Calculated properties

compound; space group; experiment; functional; mean atomic volume [Å³ per atom]
Ba2Fe2OS2F2; #139; volume = 18.03 Å³/atom (diffraction); r²SCANh; 18
TiTa4S10; C2/m; -; r²SCAN; 20
LiIrGa2; Fm-3m; volume = 13.53 Å³/atom (diffraction); r²SCAN+rVV10; 14
SiSe; I41/amd; -; HSE; 32